Calculated properties

formula & space group & system & method & remark & highest zone-center phonon [cm⁻¹] & experiment \\
\hline
HgScGe & F-43m & - & PET-MAD-S 1.6 (machine-learned potential) & without LO-TO splitting & 185 & - \\
Ru$_2$Pt & I4/mmm & - & MACE-MPA-0 (machine-learned potential) & without LO-TO splitting & 215 & - \\
AlPN2 & R3m & - & MACE-MPA-0 (machine-learned potential) & without LO-TO splitting & 616 & - \\
BN (boron nitride) & Fmm2 & under biaxial strain of +1.2% in the (010) plane & rev-vdW-DF2 & without LO-TO splitting & 1277 & unstrained BN (hexagonal, AA' stacking, P63/mmc): highest zone-centre phonon 1366 cm⁻¹ (Raman spectroscopy) \\
Pb2SSe & R-3m & +4.5% biaxial strain in the (0001) plane, other dimensions held & PBEsol & without LO-TO splitting & 166 & - \\
ordered Cd$_{0.5}$Zn$_{0.5}$S$_{0.5}$Se$_{0.5}$ & P3m1 & ε = -2.4% along [0001], all other strain components zero & r2SCAN & without LO-TO splitting & 294 & - \\
InBN$_2$ & Pmn2$_1$ & - & MACE-MPA-0+D3(BJ) (machine-learned potential) & without LO-TO splitting & 826 & - \\
In3Ga3As5Sb & Cm & - & GFN1-xTB (tight binding) & without LO-TO splitting & 256 & - \\
thortveitite-type magnesium diarsenate & - & - & PBEsol & without LO-TO splitting & 972 & highest zone-centre phonon 1006 cm⁻¹ (powder, highest infrared absorption maximum) \\
MoSSe & P-6m2 & under biaxial strain of -2% in the (0001) plane & PBE+D3(BJ) & without LO-TO splitting & 465 & MoSSe (P3m1): highest zone-centre phonon 442 cm⁻¹ (film, 1 layer, 10 K, Raman) \\
MoSi2-type Ni$_2$Ta & - & - & PBEsol & without LO-TO splitting & 257 & - \\
rock-salt TiN & Fm-3m & -1.5% biaxial strain in the (001) plane & PBE & without LO-TO splitting & 553 & - \\
MgSr & Pm-3m & - & SevenNet-l3i5 (machine-learned potential) & without LO-TO splitting & 146 & - \\
RuMo & P-6m2 & - & r2SCAN & without LO-TO splitting & 141 & - \\
Sb3GaAs4 & R3m & - & PBE & without LO-TO splitting & 272 & - \\
ordered Sn$_{0.5}$Ge$_{0.5}$ & F-43m & (001) plane strained biaxially by +3%, remaining dimensions unchanged & LDA & without LO-TO splitting & 222 & - \\
PdCo$_2$Fe & P-6m2 & - & EAM (force field) & without LO-TO splitting & 291 & - \\
CuPt-ordered Ga2PAs & R3m & - & GFN1-xTB (tight binding) & without LO-TO splitting & 303 & - \\
CaCuH3 & Pm-3m & - & PBE & without LO-TO splitting & 1156 & - \\
2H-SnS2 & P-3m1 & - & PET-OMat-S+D3(BJ) (machine-learned potential) & without LO-TO splitting & 337 & highest zone-centre phonon 339 cm⁻¹ (single crystal, room-temperature far-infrared reflectivity) \\
TaS$_2$ (tantalum disulphide) & - & isolated sheet, -1.2% in-plane biaxial strain & PBE & without LO-TO splitting & 391 & - \\
InF$_3$ (indium trifluoride) & R-3c & - & PBEsol & without LO-TO splitting & 582 & - \\
LiNbO3-type lithium metatantalate & - & under biaxial strain of +0.75% in the (0001) plane & PET-MAD-S 1.6+D3(BJ) (machine-learned potential) & without LO-TO splitting & 911 & - \\
Sn4S5Se3 & Cm & - & PET-OMAD-S+D3(BJ) (machine-learned potential) & without LO-TO splitting & 331 & - \\